Simulation summary

Boltzmann equation in PET-MAD, on a structure that the potential relaxed and DFT didn't run on cubic Zn4B6O13 in I-43m, No. 217, temperature: 300, grain: 20 finished: average lattice thermal conductivity at 300 K for a grain size of 20 nm (BTE, machine-learning potential) = 4.86 W/m·K
DFT-r2SCAN run on Y2InN in Cmcm (remark: the magnetic order is undecided) finished: magnetic moment = 0.15 Bohr magnetons per atom
DFT-r2SCAN run on D03 Ta3W in Fm-3m, No. 225 finished: calculated band-gap energy = 0.00 eV
DFT-r2SCAN run on tetragonal TiNbCd2 in P4mm, No. 99 (remark: the magnetic order is undecided) finished: magnetic moment = 0.18 Bohr magnetons per atom
strained cells' stresses (r²SCAN) run on monoclinic TlCu3S2 in P2_1/c, No. 14 finished: P-wave modulus M as provided to AMSET = 67 GPa
r²SCAN+rVV10 run on Ag2CuAsSe4 in I-4, (100) surface finished: surface formation energy = 0.48 J m-2
r²SCAN+rVV10 run on monoclinic Tl3TmF6 in P2_1/c, No. 14 (remark: 4f levels left out) finished: calculated band-gap energy = 4.23 eV
r²SCAN+rVV10 run on rhombohedral LiZr2Rh2CuPbSn in R3m, No. 160, temperature: 300 finished: lattice contribution to the thermal conductivity at 300 K, maximized over direction (Boltzmann equation, r2SCAN functional) = 1.29 W/m·K, mean κ_lat at 300 K with no phonon–isotope scattering (r2SCAN phonon BTE) = 1.24 W/m·K, fractional four-phonon contribution to the inverse lifetime of heat-carrying phonons at 300 K from Boltzmann transport theory at the r2SCAN level = 26.8 %, Λ_50 at 300 K (phonon BTE, r2SCAN) = 12.8 nm, lattice contribution to the thermal conductivity along a at 300 K (Boltzmann transport, r2SCAN functional) = 1.19 W/m·K, b-axis lattice thermal conductivity at 300 K from the Boltzmann transport equation with r2SCAN = 1.19 W/m·K
DFT-r2SCAN run on zinc-blende InSb in F-43m, No. 216 finished: crystallographic density D_x = 5.58 g cm⁻³, E_compound − E_competing phases = -233 meV per atom, cohesive energy = 2.72 eV per atom [measured: density = 5.78 g/cm³ (cubic), cohesive energy = 2.81 eV per atom (with the zero-point energy taken out)]
r²SCAN+DMFT at 600 K with no U on the anions, paramagnetic, at long wavelengths run on trirutile V2WO6, double counting: following, bands: r2scan, kelvin: 600, wavelength: 633 finished: zero-frequency electronic refractive index n(0) within DMFT = 3.43
r²SCAN+U+rVV10 run on TaVO4 in I41md finished: average volume per atom = 11.0 Å3/atom
r²SCAN+D4 run on hexagonal HfCl2 in P6_3/mmc, No. 194 finished: crystallographic density D_x = 6.52 g cm⁻³, E_compound − E_competing phases = 26 meV per atom